Crystal & Symmetry & Case & Theory & Remark & Result & measured \\
\hline
Pt₃Cd₇ & Im3̄m, No. 229 & - & PBEsol & - & D(E) averaged from about 0.4 eV below to about 0.4 eV above EF 0.387 states/eV per atom & - \\
Mg₂LaTaO₆ & C2/m, No. 12 & - & PBE & - & volume 14 Å3/atom & - \\
AuTe₂I & Pmma, No. 51 & +2.4% biaxial strain in the (001) plane & PBE & - & strain energy Es 6.513 meV per atom; avg. in-plane stress (+ = tension) 1.302 GPa & - \\
Hf₂CSi & Pmmn, No. 59 & - & PBE & - & D(E) averaged from about 0.2 eV below to about 0.2 eV above EF 0.267 states/eV per atom & - \\
HfTa₂C₂Si & P3m1, No. 156 & - & PET-OMat-S (machine-learned potential) & - & formation energy from the elements -0.6 eV per atom & - \\
Hf₂Sn₂S₇Se & Cm, No. 8 & - & HSE06 & - & calculated energy gap 1.0 eV & - \\
SiS₂ & P6₂22, No. 180 & - & PBE+D3(BJ) & - & lowest ω_opt(Γ) (< 0 if imaginary) -73.61 cm⁻¹ & - \\
KNbO3 & C2/m & - & SevenNet-0 (machine-learned potential) & - & volume 16 Å3/atom & KNbO3 (P4mm): volume 12.98 Å³/atom (diffraction) \\
Fe₃Pt₅ & Pm, No. 6 & - & PBEsol & - & volume 14 Å3/atom & - \\
TaNbSb₂ & Pc, No. 7 & - & PBEsol & - & calculated energy gap 0.0 eV & - \\
Sn₂Si₃O₁₀ & C2, No. 5 & on the lattice of Ge2Si3O10 & HSE06@PBE & - & calculated energy gap 5.3 eV & - \\
Fe₂NiSi & F4̄3m, No. 216 & - & revPBE & doubtful: it includes the strain energy of another functional's geometry & formation energy from the elements -0.3 eV per atom & - \\
CuAu-ordered AgInSe2 & P-4m2 & - & LDA & - & volume 26 Å3/atom & AgInSe2 (I-42d): volume 27.27 Å³/atom (diffraction) \\
ReMoO₆ & Cmmm, No. 65 & -1.5% biaxial strain in the (100) plane & PET-MAD-S 1.6 (machine-learned potential) & - & volume 14 Å3/atom & - \\
ScNbO₄ & P4̄m2, No. 115 & - & MACE-MPA-0 (machine-learned potential) & - & volume 11 Å3/atom & - \\
ZrTi₂VSi₄ & Pmmm, No. 47 & at 10 GPa & PBEsol & - & lattice parameter a 3.519 angstrom; cell parameter along the b axis 4.165 angstrom; cell length c 7.508 angstrom; mass density 5.285 g/cm^3; mean nearest-neighbour distance 2.538 angstrom; minimum first-shell distance around Ti 2.495 angstrom & - \\
AgGaS₂ & P4̄m2, No. 115 & - & PBEsol & - & energy per atom referenced to the Pmn21 structure -65.72 meV per atom & - \\
HfZrN₂ & R3m, No. 160 & - & r2SCAN & - & D(E) averaged from about 0.2 eV below to about 0.2 eV above EF 0.318 states/eV per atom; mean Fermi velocity ⟨vF⟩ 6.591 10⁵ m/s & - \\
orthorhombic SrSnO3 & Pnma & - & PBE & - & conduction-band effective mass 0.40 m₀ & - \\
Ba₄CaZr₅O₁₅ & Cmmm, No. 65 & - & PBE & - & conduction-band effective mass 0.52 m₀ & - \\
Sb₂SSeTe & - & sheet & r2SCAN+D3(BJ) & doubtful & VBM depth below vacuum 5.1 eV & - \\
VNbSe₄ & P6̄m2, No. 187 & -0.8% biaxial strain in the (0001) plane & PBE+D3(BJ) & - & D(E) averaged from about 0.2 eV below to about 0.2 eV above EF 0.584 states/eV per atom; electron spin polarization in an energy window around EF -16.53 %; largest local magnetic moment (spin contribution) 0.877 μ_B; strain energy Es 1.769 meV per atom; avg. in-plane stress (+ = tension) -1.535 GPa & - \\
AgInCr₂O₈ & I4̄, No. 82 & -0.8% biaxial strain in the (001) plane & PBE & doubtful & strain perpendicular to the (001) plane 1.237 % & - \\
SrCo₂CO & Fmmm, No. 69 & - & PBE & - & D(E) averaged from about 0.2 eV below to about 0.2 eV above EF 0.455 states/eV per atom; electron spin polarization in an energy window around EF -2.39 %; largest local magnetic moment (spin contribution) 0.133 μ_B & - \\